Computed values

compound & space group & case & experiment & functional & remark & result \\
\hline
BeHg4S5 & #82 & - & - & r²SCAN & - & average volume per atom 23 A^3/atom \\
CdHg2ZnTe4 & #115 & - & - & DFT-LDA & - & K_0 48 GPa \\
barium zinc oxide & #63 & +1% (010) biaxial strain & unstrained BaZnO2 (P3121): volume = 16.84 Å³/atom (diffraction) & GGA-PBEsol & - & average volume per atom 15 A^3/atom \\
In2Ga2AlSb5 & #119 & - & - & PET-OMAD-S (machine-learned potential) & without LO-TO splitting & highest phonon wavenumber at q = 0 (without LO–TO splitting) 312 1/cm \\